{"compound": "Co3 Ru1 Y2", "space_group": "R3̄m", "method": "HISS", "density of states within about 0.2 eV of the Fermi level [states/eV per atom]": 0.232, "spin polarisation near the Fermi level [%]": 64.50, "largest spin moment on one atom [μB]": 1.859}
{"compound": "H4 Lu2 S2 Sr1", "space_group": "I4/mmm", "method": "PBEsol+D3(BJ)+SOC", "volume [Å³ per atom]": 13.5}
{"compound": "Heusler TiCo₂Sn", "method": "MACE-MPA-0 (machine-learned potential)", "remark": "without LO-TO splitting", "highest zone-center phonon frequency [cm⁻¹]": 229}
{"compound": "B1 Ni2", "space_group": "I4/mcm", "system": "-1% (001) biaxial strain", "method": "PBEsol", "remark": "without LO-TO splitting", "highest zone-center phonon frequency [cm⁻¹]": 517}
{"compound": "alpha-As2Te3", "space_group": "C2/m", "system": "-3% uniaxial strain along [001]", "method": "rVV10", "volume [Å³ per atom]": 30.0, "measured": "unstrained As2Te3 (C2/m): volume = 28.25 Å³/atom (diffraction)"}
{"compound": "Te1 Zn1", "space_group": "F4̄3m", "system": "+2.4% strain applied along the [110] axis", "method": "RS-DDH", "calculated smallest direct gap [eV]": 1.909, "measured": "unstrained Te1 Zn1 (F-43m): band gap = 2.39 eV (2 K)"}
{"compound": "Al1 Cd1 Ga1 Sc1", "space_group": "Pmmm", "system": "at the lattice parameters of ScZnGaAl", "method": "HSE06", "density of states within about 0.2 eV of the Fermi level [states/eV per atom]": 0.237, "mean Fermi velocity [10⁵ m/s]": 9.531}
{"compound": "Al3 Rh2", "space_group": "P3̄m1", "method": "PET-OMat-S (machine-learned potential)", "lowest optical phonon at the zone centre (negative if imaginary) [cm⁻¹]": 160.6}
{"compound": "MnCo2In3", "space_group": "Cmmm", "method": "r²SCAN", "volume [Å³ per atom]": 18.4}
{"compound": "Ga6 Mg1 Sc1", "space_group": "P4/mmm", "method": "HSE06", "remark": "doubtful: it includes the strain energy of another functional's geometry", "formation energy [eV per atom]": -0.27}
{"compound": "SiF4", "space_group": "I-43m", "method": "rev-vdW-DF2", "lowest optical phonon at the zone centre (negative if imaginary) [cm⁻¹]": 106.1}
{"compound": "ordered In₀.₇₅Al₀.₂₅As₀.₇₅Sb₀.₂₅", "space_group": "Pmm2", "system": "under an applied pressure of 0.5 GPa", "method": "LDA", "volume [Å³ per atom]": 27.3}
{"compound": "Ca2AuZn6", "space_group": "P-3m1", "method": "SevenNet-l3i5 (machine-learned potential)", "elastic constant C44 [GPa]": 19.33, "Poisson's ratio (Hill average)": 0.407, "longitudinal speed of sound in a polycrystal [km/s]": 3.376, "transverse speed of sound in a polycrystal [km/s]": 1.336, "elastic Debye temperature [K]": 168.2}
{"compound": "Sc2AlP", "space_group": "Cmcm", "method": "r²SCAN", "density [g/cm³]": 3.079, "mean distance to the nearest neighbour [Å]": 2.556, "lattice constant a [Å]": 3.698, "lattice constant b [Å]": 21.66, "lattice constant c [Å]": 3.982, "mean distance from the Al site to its 9 nearest neighbours [Å]": 2.871}
{"compound": "Bi2 Sc3", "space_group": "R3̄m", "method": "HISS", "density of states within about 0.2 eV of the Fermi level [states/eV per atom]": 0.860}
{"compound": "InPbCrF6", "space_group": "P3", "method": "HSE06", "net magnetic moment [μB per atom]": 0.33}
{"compound": "K3Sc2AlSb3H3", "space_group": "R3", "method": "PET-MAD-S 1.6+D3(BJ) (machine-learned potential)", "formation energy [eV per atom]": -0.55}
{"compound": "Hf2 O1 Se1", "space_group": "P6₃/mmc", "method": "HSE06", "remark": "doubtful: it includes the strain energy of another functional's geometry", "formation energy [eV per atom]": -1.50}
{"compound": "Ag1 Cu1 Hf1", "space_group": "I4mm", "method": "BEEF-vdW", "bulk modulus [GPa]": 117}
{"compound": "Al1 Ba1 Li1 Sb2", "space_group": "I4̄m2", "method": "MACE-MPA-0 (machine-learned potential)", "shear modulus (Hill average) [GPa]": 15.45, "Young's modulus (Hill average) [GPa]": 40.08, "elastic constant C11 [GPa]": 60.82, "elastic constant C12 [GPa]": 20.97, "elastic constant C13 [GPa]": 21.68, "elastic constant C33 [GPa]": 47.93}
{"compound": "GaAl3P3Sb", "space_group": "Amm2", "method": "MACE-MPA-0 (machine-learned potential)", "bulk modulus [GPa]": 79}
{"compound": "InAl5N4As2", "space_group": "R3", "method": "r²SCAN", "static dielectric constant": 11.7}
{"compound": "Mg3 S1 Se2", "space_group": "Immm", "method": "PET-OMat-S (machine-learned potential)", "volume [Å³ per atom]": 19.9}
{"compound": "Ba2 Bi1 Hg1 Sb1", "space_group": "P2₁/m", "method": "PBEsol", "bulk modulus [GPa]": 31}